DFT results

We ran MS2 on trigonal Ru$_{2}$Al$_{7}$ in #162 (remark: doubtful) and found that its DOS within ~0.2 eV of E$_{F}$ is 0.533 states/eV per atom.
We ran DFT-PBEsol on rutile SnO$_{2}$ in #136 and found that its mean atomic volume is 12.2 Å³ per atom. When SnO2 (P42/mnm) is measured, the volume is 11.92 Å³/atom (diffraction).
When trigonal Cd$_{3}$Zn$_{3}$S$_{2}$Se$_{4}$ in #156 is calculated with r²SCAN+D3(BJ)-ATM, the electron band mass is 0.13 mₑ.
When monoclinic CdInGaSe$_{2}$Te$_{2}$ in #5 (external pressure of 4 GPa) is calculated with r²SCAN+SOC, the mean atomic volume is 28.4 Å³ per atom.
We ran PET-MAD-S 1.6 (machine-learned potential) on monoclinic Cu$_{2}$Ga$_{2}$STe$_{3}$ in #5 (remark: without LO-TO splitting) and found that its maximum zone-center phonon frequency (no LO-TO splitting) is 292 1/cm.
We ran DFT-HSE06 on Ti3Pt in Pm-3n and found that its DOS within ~0.4 eV of E$_{F}$ is 0.859 states/eV per atom.
When hexagonal Hf$_{2}$Ta$_{3}$NbN$_{6}$ in #187 is calculated with PET-OMAD-S (machine-learned potential), the Hill-averaged shear modulus G$_{H}$ is 154.1 GPa, the VRH-averaged elastic modulus E is 391.5 GPa, the single-crystal elastic constant C11 is 492.1 GPa, the single-crystal elastic constant C12 is 180.6 GPa, the single-crystal elastic constant C13 is 180.6 GPa and the single-crystal elastic constant C33 is 487.1 GPa.
We ran vdW-DF-cx on orthorhombic W$_{2}$CoPt in #25 (remark: doubtful: it includes the strain energy of another functional's geometry) and found that its ΔH$_{f}$ is -0.09 eV per atom.
When tetragonal W$_{4}$Rh in #87 is calculated with SevenNet-l3i5 (machine-learned potential), the lowest optical phonon frequency at Γ (imaginary shown as negative) is 100.2 1/cm.
When triclinic Ag$_{4}$Sn$_{2}$S$_{2}$TeSe$_{3}$ in #1 is calculated with PET-OMat-S (machine-learned potential), the transverse elastic wave velocity in the polycrystal is 1.518 km/s and the elastic Debye temperature θ$_{D}$ is 167.2 K.
We ran r²SCAN+D3(BJ) on BiSI in P21/m and found that its lowest optical phonon frequency at Γ (imaginary shown as negative) is 41.21 1/cm.
We ran DFT-HSE06 on MgTa3C in Pm-3m (remark: doubtful: it includes the strain energy of another functional's geometry) and found that its ΔH$_{f}$ is -0.04 eV per atom.